[DFT-PBE] high-temperature hexagonal CsCuCl3, at 1 GPa: V/N = 26.6 A^3/atom [experiment: CsCuCl3 (P6122) at ambient pressure: volume 26.94 Å³/atom (diffraction)]
[DFT-PBEsol] InAlNAs [R3m, rhombohedral]: ρ_calc = 5.131 g/cc, mean NN distance = 2.097 Å, unit-cell edge length a = 3.755 Å, cell parameter along the c axis = 18.34 Å, avg. 1NN shell distance (Al site) = 1.871 Å
[DFT-PBE] MgAgAs-type LuAuSn, -0.8% uniaxial strain along [001]: density of states N(E) averaged over approximately EF ± 0.2 eV = 0.078 states/eV per atom, elastic strain energy = 0.450 meV/atom, uniaxial stress σ (positive in tension) = -0.735 GPa
[DFT-PBE] Mn2GaAl2Ge [P4mm, tetragonal], +1.6% biaxial strain in the (001) plane: net spin moment = 0.63 μB per atom
[HSE06@PBE] matlockite-type BaFCl [P4/nmm, tetragonal]: calculated electronic band gap = 6.87 eV
[DFT (LDA)] AuGaBr4 [Cmmm, orthorhombic] (remark: without LO-TO splitting): top zone-centre optical mode = 206 1/cm
[PET-OMAD-S+D3(BJ) (machine-learned potential)] LiCuO [I4/mmm, tetragonal]: V/N = 10.7 A^3/atom [experiment: volume 11.50 Å³/atom (diffraction)]
[DFT-PBE] Mg2HfSiO6 [R3, rhombohedral]: calculated minimum direct band gap = 4.856 eV
[SevenNet-l3i5 (machine-learned potential)] LaRe2SiC [Cmcm]: isotropic shear modulus μ (Hill approximation) = 48.89 GPa, Hill Young's modulus EH = 135.7 GPa, Hill-averaged Poisson ratio = 0.387, longitudinal sound speed in the polycrystalline material = 4.908 km/s, polycrystalline transverse sound velocity = 2.104 km/s, Debye temperature from elastic wave velocities = 277.6 K
[PET-OMAD-S (machine-learned potential)] chalcopyrite AgAlSe2: isotropic shear modulus μ (Hill approximation) = 13.85 GPa, Hill Young's modulus EH = 38.55 GPa, single-crystal elastic constant C11 = 74.81 GPa, single-crystal elastic constant C12 = 54.96 GPa, single-crystal elastic constant C13 = 51.35 GPa, single-crystal elastic constant C33 = 69.15 GPa
[DFT-r2SCAN] CaAl2ZrO6 [R32, rhombohedral]: V/N = 9.8 A^3/atom
[MACE-MPA-0 (machine-learned potential)] TiSi2O6 [C2, monoclinic], +2% uniaxial strain along [010], other dimensions held: elastic strain energy = 1.250 meV/atom, uniaxial stress σ (positive in tension) = 1.288 GPa